RbAgSiF6 [P312] by DFT-PBEsol => volume 17.4 Å³/atom
CsRbTeF6 [P3, #143], -1% biaxial strain in the (0001) plane by DFT (LDA) => volume 17.3 Å³/atom
ScAu [P4/nmm] by r2SCAN-L => volume 20.5 Å³/atom [measured: ScAu (Pm-3m): volume 19.14 Å³/atom (diffraction)]
ordered Cd0.75Zn0.25Te [P3m1, #156] by HISS => volume 33.2 Å³/atom
Hf-Ir-Pt-Au compound HfIrPtAu [Pmmm, #47] by DFT-r2SCAN => volume 16.3 Å³/atom
InGaPAs [P3m1] by DFT-PBEsol => volume 24.0 Å³/atom
SrHg3Ga [I4mm], +0.75% uniaxial strain along [100] by DFT-HSE06 => volume 25.8 Å³/atom
Pd3Ni3GeSi2 [P-6] by DFT-r2SCAN => volume 12.8 Å³/atom
Ga3B4P7 [R3m, #160] by DFT-r2SCAN => volume 15.2 Å³/atom
yttrium scandium aluminum nitride (YSc2AlN4) [R-3m, #166], at 9 GPa by DFT-r2SCAN => volume 10.9 Å³/atom
YKSTe [R3m, #160] by MACE-MPA-0 (machine-learned potential) => volume 31.8 Å³/atom
MgHg3Se2Te2 [Cmm2, #35] by PET-OMAD-S (machine-learned potential) => volume 31.0 Å³/atom
ordered Sn0.25Si0.25Ge0.5 [P3m1, #156], at 4.5 GPa by DFT-PBEsol => volume 23.2 Å³/atom
1T-VSe2, +2% uniaxial strain along [0001] by rVV10 => volume 21.1 Å³/atom
cubic perovskite BaNbO3, at 10 GPa by rMS-RPBEl => volume 13.3 Å³/atom [measured: BaNbO3 (Pm-3m) at ambient pressure: volume 13.18 Å³/atom (diffraction)]
CdGa2SiO6 [R3, #146] by MACE-MPA-0 (machine-learned potential) => volume 10.3 Å³/atom